Computed values

## hexagonal Ga2S3
r²SCAN results
formation enthalpy: -0.8 eV/atom
experiment: Ga2S3 (Cc): formation enthalpy -516 kJ/mol (298 K, thermochemical tables)

## BaCaPdGa (R3m)
r2SCAN+rVV10 results
formation enthalpy: -0.5 eV/atom

## perrierite-type Ti5Sr4Si4O22 (C2/m)
r²SCAN results
formation enthalpy: -3.3 eV/atom

## Ag0.5Cu0.5GaSe2 (I-42d), random-alloy phase
r²SCAN results
formation enthalpy: -0.5 eV/atom

## Zr2.5Sc2.5Sn3 (P6_3/mcm), random-alloy phase
r²SCAN results
formation enthalpy: -0.7 eV/atom

## Ta2SnO6 (C2/c)
r²SCAN results
formation enthalpy: -2.7 eV/atom

## Mg0.75Cd0.25GeAs2 (I-42d), random-alloy phase
r2SCAN+rVV10 results
formation enthalpy: -0.3 eV/atom

## 1T-ZrTe2 (P-3m1)
r2SCAN+rVV10 results
formation enthalpy: -1.1 eV/atom
experiment: formation enthalpy -294.1 kJ/mol, or -1.016 eV/atom (powder, 298.15 K, fluorine combustion calorimetry)

## FeDyC2 (Amm2)
r²SCAN results
formation enthalpy: -0.3 eV/atom

## Cd0.886Hg0.114Te (F-43m), random-alloy phase
r2SCAN+rVV10 results
formation enthalpy: -0.5 eV/atom

## Pt2Si (I4/mmm)
r²SCAN results
formation enthalpy: -0.8 eV/atom
experiment: formation enthalpy -190 kJ/mol, or -0.64 eV/atom (298.15 K, calorimetry)

## ZnSi0.375Ge0.625N2 (Pna21), random alloy
r²SCAN results
formation enthalpy: -0.6 eV/atom